Simulation summary

## Mg4Pt2PdCu in R-3m
HSE results
density of states within about 0.2 eV of the Fermi energy: 0.274 states/eV per atom

## Ta6CrOsRu4 in Immm, at 6 GPa
r²SCAN results
longest Ru bond length in the first coordination shell: 3.184 Å
change in cell volume: -2.106 %

## TlAgNa2F6 in R3, #146, biaxially strained by -2% in the (11-20) plane
GGA-PBEsol results
total energy per atom referenced to zero strain: 2.121 meV/atom
average in-plane normal stress (+ tensile, − compressive): -0.970 GPa

## NbWCo8 in P4/m
PBEsol+DMFT results
largest screened d-shell local moment in the paramagnetic phase: 0.456 Bohr magnetons
instantaneous d-shell moment (maximum over sites): 1.740 Bohr magnetons
effective mass enhancement: 1.800

## AgTiLaN in Cmcm, #63
r²SCAN results
density ρ: 7.009 g/cm^3
nearest-neighbor distance averaged over all atoms: 2.381 Å
a-axis lattice constant: 3.366 Å
length of lattice vector b: 20.63 Å
c-axis length: 4.214 Å
mean bond length between the Ti site and its 4 nearest neighbours: 2.114 Å

## GaVGe in P3112, #151
GGA-PBEsol results
ΔHf: -0.2 eV per atom

## Zn4HgS3Se2 in Imm2, #44, biaxially strained by -1.2% in the (100) plane
HSE results
calculated smallest direct gap: 2.089 eV
total energy per atom referenced to zero strain: 2.614 meV/atom
average in-plane normal stress (+ tensile, − compressive): -1.482 GPa

## MgTl2CdF6 in P4/mmm, at 6 GPa
GGA-PBEsol results
remark: doubtful
mh* (harmonic average over directions): 0.818 m_0

## InSc6AlN8 in C2/m, #12
GGA-PBEsol results
effective mass of electrons: 0.27 m_0

## ZrCdAl2 in P4/mmm
r²SCAN results
density of states within about 0.2 eV of the Fermi energy: 0.245 states/eV per atom
⟨vF⟩: 8.322 10⁵ m/s
Hill-averaged shear modulus GH: 70.40 GPa
isotropic Young's modulus in the Voigt–Reuss–Hill (VRH) scheme: 172.2 GPa
elastic constant C11: 192.9 GPa
elastic constant C12: 67.04 GPa

## Sn7S2Se2Te3 in R-3m, #166, biaxially strained by -1.2% in the (0001) plane
PET-OMat-S (machine-learned potential) results
cell volume per atom: 29 Å³/atom

## MgAs2O6 in P-421m, #113
r²SCAN results
elastic constant C44: 93.79 GPa
Poisson's ratio (Voigt–Reuss–Hill average): 0.274

## Mn2CdMgTe4 in R3m, #160
HSE results
remark: not the ground state
net magnetic moment μ: 1.2 μB per atom

## AlTiO3 in R3m, #160
rSCAN results
net magnetic moment μ: 0.2 μB per atom

## SbAlCl6 in C2/m, #12, biaxially strained by +1% in the (010) plane
r2SCAN+D3(BJ) results
cell volume per atom: 30 Å³/atom

## Nb3Au in P4/nmm, on the lattice of Nb3Cu
GGA-PBEsol results
calculated band gap: 0.0 eV
experimental value: unstrained Nb3Au (Pm-3n): band gap 0 eV (a metal, no gap)

## NiIrPt in P3m1, #156
r2SCAN+rVV10 results
density of states within about 0.2 eV of the Fermi energy: 1.275 states/eV per atom
spin polarisation near the Fermi level: -31.58 %
largest single-site spin moment (m_max): 0.981 Bohr magnetons

## C16H12N8O2 in P-1, #2
HSE06+D3(BJ) results
calculated band gap: 3.0 eV

## NaKRbAs in P63mc, #186
GGA-PBEsol results
Hill-averaged shear modulus GH: 9.54 GPa
isotropic Young's modulus in the Voigt–Reuss–Hill (VRH) scheme: 23.81 GPa
elastic constant C11: 32.32 GPa
elastic constant C12: 11.14 GPa
elastic constant C13: 9.00 GPa

## GaInK2Te4 in C2, #5
MS-PBEl results
remark: doubtful: it includes the strain energy of another functional's geometry
energy measured from that of the I-4 ordering with an unlike-pair fraction of 100%: -2.849 meV/atom

## Pd4Au in Immm, #71
GGA-PBEsol results
cell volume per atom: 15 Å³/atom

## MgNiN in P4/mmm
MACE-MPA-0 (machine-learned potential) results
Hill-averaged shear modulus GH: 56.82 GPa
isotropic Young's modulus in the Voigt–Reuss–Hill (VRH) scheme: 147.3 GPa
elastic constant C11: 167.4 GPa
elastic constant C12: 43.86 GPa
elastic constant C13: 66.98 GPa
elastic constant C33: 551.9 GPa

## Ta3Cr5 in P4/mmm
GGA-PBEsol results
cell volume per atom: 14 Å³/atom

## C15Bi2O15W3 in P-1, #2
HSE results
calculated band gap: 2.7 eV